Ca2Cu3O5 (Cmmm)
functional: r2SCAN+U
bulk modulus: 127 GPa

LaCrO3 (Pnma)
functional: r²SCAN
bulk modulus: 186 GPa
measured: bulk modulus 188 GPa (high-pressure neutron powder diffraction at room temperature)

Cs3Ag7 (Cmmm)
functional: r²SCAN
bulk modulus: 31 GPa

SiS2 (P2_1/c)
functional: r2SCAN+rVV10
bulk modulus: 19 GPa

orthorhombic NdCrO3
functional: r2SCAN+U
bulk modulus: 193 GPa

K4Fe(P3O9)2·4H2O (P-1)
functional: r2SCAN+U
bulk modulus: 29 GPa

SmPtGe (Pnma)
functional: r²SCAN
bulk modulus: 123 GPa

KBaTa2O6 (P4/mmm)
functional: r²SCAN
bulk modulus: 202 GPa